## VCr2SiC4 [P3m1]
hybrid DFT (HSE06) results
ΔEf: 0.47 eV atom⁻¹

## cubic IrPdSi [F-43m]
DFT-PBEsol results
elastic stiffness constant C44: 59.29 GPa
Poisson's ratio (Voigt–Reuss–Hill average): 0.339
longitudinal sound velocity vl (polycrystalline): 5.298 km s⁻¹
S-wave velocity of the polycrystalline material: 2.617 km s⁻¹
Debye temperature from elastic constants: 357.1 K

## orthorhombic ScMgLa2 [Pmm2]
hybrid DFT (HSE06) results
theoretical Eg: 0.00 eV

## L12 Au3Li
DFT-PBEsol results
ΔEf: -0.36 eV atom⁻¹

## orthorhombic Al5AsSb4 [Imm2]
PET-MAD-S 1.6 (machine-learned potential) results
bulk modulus K: 53 GPa

## monoclinic CsLiSnBr4Cl2 [C2], (001) in-plane biaxial strain of -2%
DFT (r2SCAN) results
average volume per atom: 35.2 A^3/atom

## hexagonal Y3PdIn2Al3 [P-62m]
SevenNet-l3i5 (machine-learned potential) results
Voigt–Reuss–Hill shear modulus: 28.07 GPa
polycrystalline Young's modulus (Hill): 74.65 GPa
elastic stiffness constant C11: 101.6 GPa
elastic stiffness constant C12: 57.47 GPa
elastic stiffness constant C13: 56.42 GPa
elastic stiffness constant C33: 114.8 GPa

## tetragonal K2NaNbO8 [I-42m]
DFT-PBEsol results
direction-averaged hole mass mh (harmonic mean): 3.200 m₀
elastic stiffness constant C11: 88.29 GPa
elastic stiffness constant C12: 17.21 GPa
elastic stiffness constant C13: 20.95 GPa
elastic stiffness constant C33: 36.77 GPa

## tetragonal MoRh3Ga2 [P4/mmm]
DFT (r2SCAN) results
ρ: 10.89 g/cm³
nearest-neighbor distance averaged over all atoms: 2.611 Å
lattice constant a: 2.859 Å
unit-cell parameter c: 10.15 Å
average Mo-site bond length (12 nearest neighbors): 2.783 Å

## hexagonal TaMoRu3Ir3 [P-6m2]
DFT-PBEsol results
bulk modulus K: 342 GPa

## triclinic SnPb7Si4 [P1]
MACE-MPA-0 (machine-learned potential) results
ΔEf: 0.24 eV atom⁻¹

## Ge7Si3C4 [R3m]
rev-vdW-DF2 results
ΔEf: 0.54 eV atom⁻¹

## trigonal Ga3AlNAs3 [P3m1]
DFT-PBEsol results
average volume per atom: 19.8 A^3/atom

## hexagonal Ti2AuNiAl2 [P-6m2]
HISS results
DOS within ~0.2 eV of EF: 0.532 states/eV per atom

## KZrF5 [Immm]
DFT (r2SCAN) results
average volume per atom: 20.2 A^3/atom
experiment: KZrF5 (P-1): volume = 13.64 Å³/atom (293 K, diffraction)

## rhombohedral Ca2Pd3Si [R-3m]
DFT-PBEsol results
DOS within ~0.2 eV of EF: 0.341 states/eV per atom